Computed values

AgRhS2 in R3m, #160, element: Ag by r2SCAN+rVV10, harmonic → lowest optical phonon at Γ (negative if imaginary) by r2SCAN 22 cm⁻¹, highest phonon at Γ without the LO shift by r2SCAN 391 cm⁻¹, lowest phonon among the waves that double the cell (negative if imaginary) by r2SCAN -14 cm⁻¹, most imaginary phonon (negative, or 0 if there is none) by r2SCAN -25 cm⁻¹, top of the phonon spectrum by r2SCAN 391 cm⁻¹
YGa2 in P6/mmm, #191 by r2SCAN, harmonic → lowest optical phonon at Γ (negative if imaginary) by r2SCAN 44 cm⁻¹, highest phonon at Γ without the LO shift by r2SCAN 275 cm⁻¹, lowest phonon among the waves that double the cell (negative if imaginary) by r2SCAN 53 cm⁻¹, most imaginary phonon (negative, or 0 if there is none) by r2SCAN 0 cm⁻¹, top of the phonon spectrum by r2SCAN 282 cm⁻¹, mean phonon frequency by r2SCAN 148 cm⁻¹
Ca5(PO4)3F in P63/m by r2SCAN, harmonic → lowest optical phonon at Γ (negative if imaginary) by r2SCAN 31 cm⁻¹, highest phonon at Γ without the LO shift by r2SCAN 1133 cm⁻¹, lowest phonon among the waves that double the cell (negative if imaginary) by r2SCAN 29 cm⁻¹, most imaginary phonon (negative, or 0 if there is none) by r2SCAN 0 cm⁻¹, top of the phonon spectrum by r2SCAN 1133 cm⁻¹, mean phonon frequency by r2SCAN 438 cm⁻¹
Rb2UWSb2O12 in C2/m, #12, element: Rb by r2SCAN, harmonic → lowest optical phonon at Γ (negative if imaginary) by r2SCAN 18 cm⁻¹, highest phonon at Γ without the LO shift by r2SCAN 923 cm⁻¹, lowest phonon among the waves that double the cell (negative if imaginary) by r2SCAN 16 cm⁻¹, most imaginary phonon (negative, or 0 if there is none) by r2SCAN 0 cm⁻¹, top of the phonon spectrum by r2SCAN 932 cm⁻¹, mean phonon frequency by r2SCAN 335 cm⁻¹
Sn7Ir3O20 in Cmmm by harmonic phonons (r2SCAN, with PBEsol+U's Born charges) → lowest optical phonon at Γ (negative if imaginary) by r2SCAN 63 cm⁻¹, highest phonon at Γ without the LO shift by r2SCAN 768 cm⁻¹, lowest phonon among the waves that double the cell (negative if imaginary) by r2SCAN 32 cm⁻¹, most imaginary phonon (negative, or 0 if there is none) by r2SCAN 0 cm⁻¹, top of the phonon spectrum by r2SCAN 770 cm⁻¹, mean phonon frequency by r2SCAN 387 cm⁻¹
ordered BaGe2Te1.5Se3.5 in F-43m, #216 by r2SCAN+rVV10, harmonic → lowest optical phonon at Γ (negative if imaginary) by r2SCAN -12 cm⁻¹, highest phonon at Γ without the LO shift by r2SCAN 315 cm⁻¹, lowest phonon among the waves that double the cell (negative if imaginary) by r2SCAN 20 cm⁻¹, most imaginary phonon (negative, or 0 if there is none) by r2SCAN -12 cm⁻¹, top of the phonon spectrum by r2SCAN 315 cm⁻¹
Ba3Bi4O12 in Im-3m, #229 by r2SCAN, harmonic → lowest optical phonon at Γ (negative if imaginary) by r2SCAN 40 cm⁻¹, highest phonon at Γ without the LO shift by r2SCAN 526 cm⁻¹, lowest phonon among the waves that double the cell (negative if imaginary) by r2SCAN 40 cm⁻¹, most imaginary phonon (negative, or 0 if there is none) by r2SCAN 0 cm⁻¹, top of the phonon spectrum by r2SCAN 529 cm⁻¹, mean phonon frequency by r2SCAN 239 cm⁻¹
CaRhIr in Imma, #74 by r2SCAN, harmonic → lowest optical phonon at Γ (negative if imaginary) by r2SCAN 71 cm⁻¹, highest phonon at Γ without the LO shift by r2SCAN 244 cm⁻¹, lowest phonon among the waves that double the cell (negative if imaginary) by r2SCAN -37 cm⁻¹, most imaginary phonon (negative, or 0 if there is none) by r2SCAN -37 cm⁻¹, top of the phonon spectrum by r2SCAN 246 cm⁻¹
CdTe in Pa-3, #205, element: Te by r2SCAN+rVV10, harmonic → lowest optical phonon at Γ (negative if imaginary) by r2SCAN 33 cm⁻¹, highest phonon at Γ without the LO shift by r2SCAN 153 cm⁻¹, lowest phonon among the waves that double the cell (negative if imaginary) by r2SCAN 28 cm⁻¹, most imaginary phonon (negative, or 0 if there is none) by r2SCAN 0 cm⁻¹, top of the phonon spectrum by r2SCAN 160 cm⁻¹, mean phonon frequency by r2SCAN 99 cm⁻¹; vs measured: CdTe (F-43m): highest zone-centre phonon 141 cm⁻¹ (Raman scattering)
Lu4HfGe2O12 in C2/m, #12 by r2SCAN, harmonic → lowest optical phonon at Γ (negative if imaginary) by r2SCAN 103 cm⁻¹, highest phonon at Γ without the LO shift by r2SCAN 738 cm⁻¹, lowest phonon among the waves that double the cell (negative if imaginary) by r2SCAN 72 cm⁻¹, most imaginary phonon (negative, or 0 if there is none) by r2SCAN 0 cm⁻¹, top of the phonon spectrum by r2SCAN 749 cm⁻¹, mean phonon frequency by r2SCAN 364 cm⁻¹
Tb2Al in P63/mmc by r2SCAN, harmonic → lowest optical phonon at Γ (negative if imaginary) by r2SCAN 66 cm⁻¹, highest phonon at Γ without the LO shift by r2SCAN 244 cm⁻¹, lowest phonon among the waves that double the cell (negative if imaginary) by r2SCAN -34 cm⁻¹, most imaginary phonon (negative, or 0 if there is none) by r2SCAN -34 cm⁻¹, top of the phonon spectrum by r2SCAN 248 cm⁻¹
Pb3MnTe4 in Pm-3m by r2SCAN+rVV10, harmonic → lowest optical phonon at Γ (negative if imaginary) by r2SCAN -62 cm⁻¹, highest phonon at Γ without the LO shift by r2SCAN 97 cm⁻¹, lowest phonon among the waves that double the cell (negative if imaginary) by r2SCAN -64 cm⁻¹, most imaginary phonon (negative, or 0 if there is none) by r2SCAN -64 cm⁻¹, top of the phonon spectrum by r2SCAN 121 cm⁻¹
ScPtZn in Cmcm by r2SCAN, harmonic → lowest optical phonon at Γ (negative if imaginary) by r2SCAN 93 cm⁻¹, highest phonon at Γ without the LO shift by r2SCAN 244 cm⁻¹, lowest phonon among the waves that double the cell (negative if imaginary) by r2SCAN 59 cm⁻¹, most imaginary phonon (negative, or 0 if there is none) by r2SCAN 0 cm⁻¹, top of the phonon spectrum by r2SCAN 249 cm⁻¹, mean phonon frequency by r2SCAN 150 cm⁻¹
Zn3(PO4)2 in P-1, #2 by r2SCAN, harmonic → lowest optical phonon at Γ (negative if imaginary) by r2SCAN 45 cm⁻¹, highest phonon at Γ without the LO shift by r2SCAN 1079 cm⁻¹, lowest phonon among the waves that double the cell (negative if imaginary) by r2SCAN -23 cm⁻¹, most imaginary phonon (negative, or 0 if there is none) by r2SCAN -23 cm⁻¹, top of the phonon spectrum by r2SCAN 1165 cm⁻¹
ordered NiTe0.5S1.5 in R-3m, #166 by r2SCAN+rVV10, harmonic → lowest optical phonon at Γ (negative if imaginary) by r2SCAN 94 cm⁻¹, highest phonon at Γ without the LO shift by r2SCAN 363 cm⁻¹, lowest phonon among the waves that double the cell (negative if imaginary) by r2SCAN 36 cm⁻¹, most imaginary phonon (negative, or 0 if there is none) by r2SCAN 0 cm⁻¹, top of the phonon spectrum by r2SCAN 364 cm⁻¹, mean phonon frequency by r2SCAN 223 cm⁻¹
TiGe in Pnma, #62 by r2SCAN, harmonic → lowest optical phonon at Γ (negative if imaginary) by r2SCAN 107 cm⁻¹, highest phonon at Γ without the LO shift by r2SCAN 303 cm⁻¹, lowest phonon among the waves that double the cell (negative if imaginary) by r2SCAN 76 cm⁻¹, most imaginary phonon (negative, or 0 if there is none) by r2SCAN 0 cm⁻¹, top of the phonon spectrum by r2SCAN 307 cm⁻¹, mean phonon frequency by r2SCAN 210 cm⁻¹